Simulation summary

| crystal | symmetry | case | expt. | functional | volume [Å³/atom] |
|---|---|---|---|---|---|
| BaMgAu2Ga | I-4m2 | - | - | HSE12 | 24 |
| CN | Pnnm | uniaxially strained by +0.5% along [010] | - | optB88-vdW | 6 |
| CO2 | C2 | -2% biaxial strain in the (001) plane | unstrained CO2 (Pa-3): volume = 14.82 Å³/atom (150 K, diffraction) | r2SCAN meta-GGA | 9 |
| L10 PdCu | - | - | PdCu (Pm-3m): volume = 13.34 Å³/atom (diffraction) | PET-OMAD-S (machine-learned potential) | 13 |
| Pt2Pd2Zn | Immm | - | - | DFT (PBEsol) | 14 |
| GaPOSe2S | P1 | - | - | r2SCAN meta-GGA | 23 |
| SnSi3 | R3m | - | - | GFN1-xTB (tight binding) | 24 |
| La2Se3 | C2/m | - | - | DFT (PBEsol) | 34 |
| Ca4BiSe2I | I4/mmm | - | - | PET-OMAD-S (machine-learned potential) | 29 |
| SrMg2H6 | P-31m | -2.25% equibiaxial strain in (11-20) | - | HSE06 hybrid DFT | 13 |
| ScGaAl2N4 | Pmm2 | +4.5% equibiaxial strain in (001) | - | vdW-DF2 | 13 |
| In3Al2AsSb4 | R3m | at 2 GPa | - | r2SCAN meta-GGA | 30 |
| MgZr | P-3m1 | - | - | LAK | 24 |
| tetragonal YC2 | I4/mmm | -1% biaxial strain in the (001) plane | unstrained YC2 (I4/mmm): volume = 13.95 Å³/atom (diffraction) | HSE06 hybrid DFT | 14 |
| Sc4N3 | Pm-3m | - | - | optB88-vdW | 13 |
| SnSi7 | P3m1 | +3.6% equibiaxial strain in (0001) | - | DFT-LDA | 23 |